rutile RuO<sub>2</sub>, +1% (001) biaxial strain by PET-OMAD-S (machine-learned potential) -> energy relative to the unstrained cell 2.507 meV/atom, mean in-plane stress, positive in tension 3.875 GPa
WC-type MoC by MACE-MPA-0 (machine-learned potential) -> formation energy -0.08 eV per atom [lab value: formation enthalpy = -8.4 kJ/mol, or -0.0435 eV/atom (simple hexagonal, 298 K)]
NbCdSb<sub>2</sub> (P3m1, trigonal) by SCAN -> density of states within about 0.2 eV of the Fermi level 0.867 states/eV per atom, mean Fermi velocity 2.549 10⁵ m/s
Pd4Al3Ga (R3) by SCAN (remark: doubtful: it includes the strain energy of another functional's geometry) -> formation energy -0.98 eV per atom
Nb<sub>2</sub>O<sub>5</sub> (Pmmn, orthorhombic) by PBE -> calculated smallest direct gap 2.942 eV [lab value: Nb2O5 (orthorhombic T-phase, Pbam): band gap = 3.42 eV (powder, UV-vis spectroscopy)]
Al<sub>2</sub>GaP<sub>3</sub> (P3m1, trigonal), under biaxial strain of -2.4% in the (0001) plane, other dimensions fixed by LDA (remark: without LO-TO splitting) -> highest zone-center phonon frequency 470 cm⁻¹
PbAl<sub>3</sub>Pd<sub>4</sub> (R3, rhombohedral) by r2SCAN -> volume 16.0 Å³ per atom
CoAuLaGe<sub>2</sub> (I-4m2, tetragonal) by PET-OMat-S (machine-learned potential) -> elastic constant C44 56.63 GPa
Al<sub>2</sub>NiCo (Pmm2, orthorhombic) by PBE -> lattice constant a 2.693 Å, lattice constant b 3.655 Å, lattice constant c 5.047 Å, density 5.735 g/cm³, mean distance to the nearest neighbour 2.453 Å, shortest distance from Al to its first shell of neighbours 2.446 Å
InGaO3 (R3c), +1.6% biaxial strain in the (0001) plane by PET-MAD-S 1.6 (machine-learned potential) (remark: without LO-TO splitting) -> highest zone-center phonon frequency 635 cm⁻¹
VMg<sub>7</sub> (I4/mmm, tetragonal) by LAK -> calculated band gap 0.00 eV
Al2PAs (R3m) by PBEsol -> mean electron effective mass 0.31 electron masses
TiV2MoN4 (P3m1), P3m1 order with 4% unlike pairs by TPSS (remark: doubtful: it includes the strain energy of another functional's geometry) -> formation energy -1.06 eV per atom
B2NP (P3m1) by WC -> hole mass (harmonic mean over directions) 0.326 m_e
CrTiHf<sub>2</sub>N<sub>4</sub> (P2/m, monoclinic), +1% (100) biaxial strain by PBE -> density of states within about 0.4 eV of the Fermi level 0.424 states/eV per atom, largest spin moment on one atom 1.739 μB, energy relative to the unstrained cell 3.040 meV/atom, mean in-plane stress, positive in tension 4.631 GPa
Fe<sub>4</sub>Ca<sub>5</sub>NO<sub>13</sub> (Pm, monoclinic) by PBE+U -> net magnetic moment 0.04 μB per atom